DFT results

rev-vdW-DF2 predicts that Al3H3Mn2O14Si3 (P21/m) has a stiffness matrix element C33 of 269 GPa, a stiffness matrix element C44 of 58.8 GPa and a stiffness matrix element C66 of 86.3 GPa.

optB88-vdW gives rock salt lanthanum antimonide an a-axis lattice constant of 6.537 Å. Experimentally, it has a = 6.47 Å (rock-salt).

rVV10 predicts that GdRh2 (Fd-3m) has a ΔH_f of -0.7 eV/atom. When it is measured, the formation enthalpy is -196 kJ/mol (give or take 0.017, by direct synthesis calorimetry).

vdW-DF2 predicts that wurtzite indium(III) nitride has a ΔH_f of 0.1 eV/atom. When InN (P63mc) is measured, the formation enthalpy is -17 kJ/mol (298 K, Barin thermochemical tables).

HSE06 predicts that monoclinic indium niobate has a G_iso of 69.7 GPa, an isotropic modulus of elasticity E of 186 GPa, a Poisson's ratio (polycrystalline average) of 0.334, a stiffness matrix element C11 of 276 GPa, a stiffness matrix element C12 of 151 GPa and a stiffness matrix element C13 of 157 GPa.

PBE0 predicts that AgGaTe2 (I-42d) has a ΔH_f of -0.4 eV/atom. When it is measured, the formation enthalpy is -119.6 kJ/mol (298 K, EMF).

vdW-DF-cx gives wolframite-type magnesium tungsten oxide a volume per atom of 11 Å3/atom. As measured, it has a volume of 11.00 Å³/atom (diffraction).

rVV10 predicts that inverse spinel magnesium indium sulfide (Imma) has a B_0 of 66 GPa.

revPBE+D3 predicts that ytterbium titanate (Yb2Ti2O7) (Fd-3m) has an a-axis lattice constant of 10.054 Å. In the lab, Yb2Ti2O7 (Fd-3m) shows a = 10.03 Å (pyrochlore).

LC-ωPBE gives manganese phosphorus trisulfide (MnPS3) (C2/m) (based on the r²SCAN-rVV10 crystal structure) a computed E_g^dir of 8.02 eV. As measured, MnPS3 (C2/m) has a band gap of 3.0 eV.

revPBE gives δ-niobium mononitride a ΔH_f of -0.8 eV/atom. Measurements on NbN (phase not stated) find a formation enthalpy of -59 kcal/mol (298 K).

rev-vdW-DF2 gives sodium trititanate (Na2Ti3O7) (P21/m) a volume per atom of 12 Å3/atom. Measurements on Na2Ti3O7 (P21/m) find a volume of 12.16 Å³/atom (diffraction).